{"compound": "IrSb2C3O3F13", "space_group": "P-1", "method": "HSE06", "calculated minimum direct energy gap [eV]": 5.02}
{"compound": "monoclinic YTiNbO6", "space_group": "P21/c, no. 14", "method": "HSE06", "calculated minimum direct energy gap [eV]": 4.95}
{"compound": "tetragonal CdBeTe2", "space_group": "I-42d, no. 122", "method": "r2SCAN+rVV10", "calculated minimum direct energy gap [eV]": 2.33}
{"compound": "monoclinic Cs3Bi7Se12", "space_group": "Cm, no. 8", "method": "HSE06", "calculated minimum direct energy gap [eV]": 1.14}
{"compound": "tetragonal In2AsP", "space_group": "P-4m2, no. 115", "method": "HSE06", "calculated minimum direct energy gap [eV]": 0.89, "bandgap calculated with spin–orbit coupling (SOC) [eV]": 0.80}
{"compound": "ilmenite-type ZnGeO3", "space_group": "R-3", "method": "r2SCANh", "calculated minimum direct energy gap [eV]": 4.45, "bandgap calculated with spin–orbit coupling (SOC) [eV]": 4.27, "D_calc [g/cm3]": 6.33, "E_compound − E_competing phases [meV/atom]": 17}
{"compound": "monoclinic SmGaTe2", "space_group": "P21/m, no. 11", "method": "HSE06", "remark": "4f levels left out", "calculated minimum direct energy gap [eV]": 1.34, "bandgap calculated with spin–orbit coupling (SOC) [eV]": 1.19}
{"compound": "Ba3Sn2", "space_group": "P43212", "method": "HSE06", "calculated minimum direct energy gap [eV]": 0.94}
{"compound": "tetragonal BaIn2Se4", "space_group": "P4/nbm, no. 125", "method": "r2SCAN+rVV10", "calculated minimum direct energy gap [eV]": 2.27, "experimental value": "BaIn2Se4 (Fddd): band gap 2.62 eV (single crystal, 11 K, optical energy gap)"}
{"compound": "orthorhombic Cu2HgSiS4", "space_group": "Pmn21, no. 31", "method": "r²SCAN", "calculated minimum direct energy gap [eV]": 0.74}
{"compound": "trigonal Pb5Bi2Te8", "space_group": "P-3m1, no. 164", "method": "HSE06", "calculated minimum direct energy gap [eV]": 0.99, "bandgap calculated with spin–orbit coupling (SOC) [eV]": 0.09, "D_calc [g/cm3]": 7.80, "E_compound − E_competing phases [meV/atom]": 5}
{"compound": "monoclinic Cu2CdSiSeS3", "space_group": "Cm, no. 8", "method": "HSE06", "calculated minimum direct energy gap [eV]": 2.13}
{"compound": "HgCd3O4", "space_group": "Pmn21", "method": "HSE06", "calculated minimum direct energy gap [eV]": 0.60, "bandgap calculated with spin–orbit coupling (SOC) [eV]": 0.55}
{"compound": "orthorhombic CaCd2Se2S", "space_group": "Cmc21, no. 36", "method": "HSE06", "calculated minimum direct energy gap [eV]": 2.64, "bandgap calculated with spin–orbit coupling (SOC) [eV]": 2.56}
{"compound": "chalcopyrite AgGaS2", "space_group": "I-42d", "method": "HSE06", "calculated minimum direct energy gap [eV]": 2.23, "bandgap calculated with spin–orbit coupling (SOC) [eV]": 2.22, "D_calc [g/cm3]": 4.61, "E_compound − E_competing phases [meV/atom]": -91, "experimental value": "band gap 2.73 eV (chalcopyrite, 300 K), band gap 2.64 eV (chalcopyrite), density 4.72 g/cm³ (chalcopyrite, X-ray)"}
{"compound": "trigonal Sr3Ga3Ge2SbO14", "space_group": "P321, no. 150", "method": "HSE06", "calculated minimum direct energy gap [eV]": 5.16}
{"compound": "Ag2CdSiTeS3", "space_group": "Cm", "method": "HSE06", "calculated minimum direct energy gap [eV]": 1.72, "bandgap calculated with spin–orbit coupling (SOC) [eV]": 1.50}
{"compound": "triclinic NbS2ICl", "space_group": "P-1, no. 2", "method": "HSE06", "calculated minimum direct energy gap [eV]": 2.48}
{"compound": "tetragonal AgAlSnSe4", "space_group": "I-4, no. 82", "method": "HSE06", "calculated minimum direct energy gap [eV]": 2.10, "bandgap calculated with spin–orbit coupling (SOC) [eV]": 1.98, "experimental value": "AgAlSnSe4 (tetragonal): band gap 1.85 eV"}
{"compound": "Ruddlesden-Popper BaLa2Fe2O7", "method": "r²SCAN", "calculated minimum direct energy gap [eV]": 1.86}
{"compound": "CuAlP2S6", "space_group": "P21", "method": "HSE06", "calculated minimum direct energy gap [eV]": 3.45}
{"compound": "monoclinic LiZnCl3", "space_group": "C2/m, no. 12", "method": "HSE06", "calculated minimum direct energy gap [eV]": 6.09}
{"compound": "Cd3In2Te6", "space_group": "C2", "method": "HSE06", "calculated minimum direct energy gap [eV]": 1.47, "bandgap calculated with spin–orbit coupling (SOC) [eV]": 1.19, "experimental value": "Cd3In2Te6 (phase not stated): optical gap 1.16 eV (optical studies)"}
{"compound": "orthorhombic Rb2Zn5Sb4", "space_group": "Cmcm, no. 63", "method": "HSE06", "calculated minimum direct energy gap [eV]": 0.64, "bandgap calculated with spin–orbit coupling (SOC) [eV]": 0.00}
{"compound": "orthorhombic strontium bromoiodide", "space_group": "Pnma, no. 62", "method": "HSE06", "calculated minimum direct energy gap [eV]": 5.12, "bandgap calculated with spin–orbit coupling (SOC) [eV]": 4.86, "experimental value": "optical gap 5.7 eV (78 K)"}
{"compound": "orthorhombic bismuth indate", "space_group": "Pna21, no. 33", "method": "HSE06", "calculated minimum direct energy gap [eV]": 4.25}
{"compound": "orthorhombic nickelous sulfate", "space_group": "Cmcm, no. 63", "method": "HSE06", "calculated minimum direct energy gap [eV]": 5.32}
{"compound": "tetragonal Al2CS", "space_group": "I-42d, no. 122", "method": "r2SCANh", "calculated minimum direct energy gap [eV]": 2.62, "D_calc [g/cm3]": 2.69, "E_compound − E_competing phases [meV/atom]": -21}
{"compound": "trigonal AgPd2Se3", "space_group": "P-3m1, no. 164", "method": "HSE06", "calculated minimum direct energy gap [eV]": 0.39, "bandgap calculated with spin–orbit coupling (SOC) [eV]": 0.17}
{"compound": "monoclinic SrZn(SeO3)2", "space_group": "P21/c, no. 14", "method": "r²SCAN", "calculated minimum direct energy gap [eV]": 4.90}
{"compound": "orthorhombic SrMgO2", "space_group": "Pnma, no. 62", "method": "HSE06", "calculated minimum direct energy gap [eV]": 5.25, "bandgap calculated with spin–orbit coupling (SOC) [eV]": 5.24}
{"compound": "PdSeO4", "space_group": "C2/c", "method": "HSE06", "calculated minimum direct energy gap [eV]": 3.46, "bandgap calculated with spin–orbit coupling (SOC) [eV]": 3.27}